SiI2Cl (C2/m, monoclinic) by r2SCAN → ΔE_f -0.7 eV atom⁻¹
Zr2CuGeSi3 (Cmcm, orthorhombic) by r2SCAN → ΔE_f -0.6 eV atom⁻¹
ErMnSi (Pnma, orthorhombic) by r2SCAN → ΔE_f -0.7 eV atom⁻¹
MnNi5 (Cmmm, orthorhombic) by r2SCAN → ΔE_f -0.1 eV atom⁻¹
MnIr5 (P2/m, monoclinic) by r2SCAN → ΔE_f -0.2 eV atom⁻¹
Sc3Ir2 (I4/mcm, tetragonal) by r2SCAN → ΔE_f -0.9 eV atom⁻¹
BaCrF5 (P212121) by r2SCAN+U → ΔE_f -3.6 eV atom⁻¹
Sr2AsI (R-3m, rhombohedral) by r2SCAN+rVV10 → ΔE_f -1.7 eV atom⁻¹
ziesite (Cu2V2O7) by r2SCAN → ΔE_f -1.9 eV atom⁻¹
LaRh2B2 (Fddd, orthorhombic) by r2SCAN → ΔE_f -0.8 eV atom⁻¹
NaYCl4 (P-1, triclinic) by r2SCAN+rVV10 → ΔE_f -2.5 eV atom⁻¹
Heusler Co2MnSi (Fm-3m) by r2SCAN → ΔE_f -0.5 eV atom⁻¹; vs lab value: formation enthalpy -169 kJ/mol (at 298 K, by direct synthesis calorimetry)
Pt5SiSb (P4/mmm) by r2SCAN+rVV10 → ΔE_f -0.4 eV atom⁻¹
W2CoB2 (Immm) by PBEsol → ΔE_f -0.5 eV atom⁻¹
Ti7Ni3 (P63mc, hexagonal) by r2SCAN → ΔE_f -0.2 eV atom⁻¹
BiIn3Te2 (I4/mmm, tetragonal) by r2SCAN+rVV10 → ΔE_f -0.3 eV atom⁻¹
full-Heusler Co2MnSb by r2SCAN → ΔE_f -0.2 eV atom⁻¹
Magnéli phase V4O7 by r2SCAN+U+rVV10 → ΔE_f -2.5 eV atom⁻¹; vs lab value: formation enthalpy -635 kcal/mol, or -2.5 eV/atom (298 K)
Ho2Co2GeC (Immm, orthorhombic) by r2SCAN → ΔE_f -0.5 eV atom⁻¹
TbNiGa (Pnma, orthorhombic) by r2SCAN → ΔE_f -0.7 eV atom⁻¹
Ru2BeGe (P4/mmm) by r2SCAN+rVV10 → ΔE_f -0.2 eV atom⁻¹
AgGaTeS (Cc, monoclinic) by r2SCAN+rVV10 → ΔE_f -0.4 eV atom⁻¹
hexagonal CsMgCl3 (P63/mmc, hexagonal) by r2SCAN → ΔE_f -2.3 eV atom⁻¹
NH4AlF4 (P42/mbc, tetragonal) by r2SCAN+rVV10 → ΔE_f -2.2 eV atom⁻¹